Benchmark for Sr2SnS4 (Ama2)

### Volume
| source | value | notes |
|---|---|---|
| PBEsol | 26.24 Å³/atom | calculated |
| r2SCAN+SOC | 27.33 Å³/atom | calculated |
| HSEsol | 26.28 Å³/atom | calculated |
| r2SCAN+rVV10 | 26.73 Å³/atom | calculated |
| PET-OMAD-S (machine-learned potential) | 26.18 Å³/atom | calculated |
| MACE-MPA-0 (machine-learned potential) | 27.6 Å³/atom | calculated |
| r2SCAN | 27.34 Å³/atom | calculated |
| BEEF-vdW | 28.27 Å³/atom | calculated |
| PET-MAD-S 1.6 (machine-learned potential) | 27.22 Å³/atom | calculated |
| HSE06 | 27.4 Å³/atom | calculated |
| HISS | 27.1 Å³/atom | calculated |
| PBE | 27.74 Å³/atom | calculated |
| experiment | 26.61 Å³/atom | diffraction |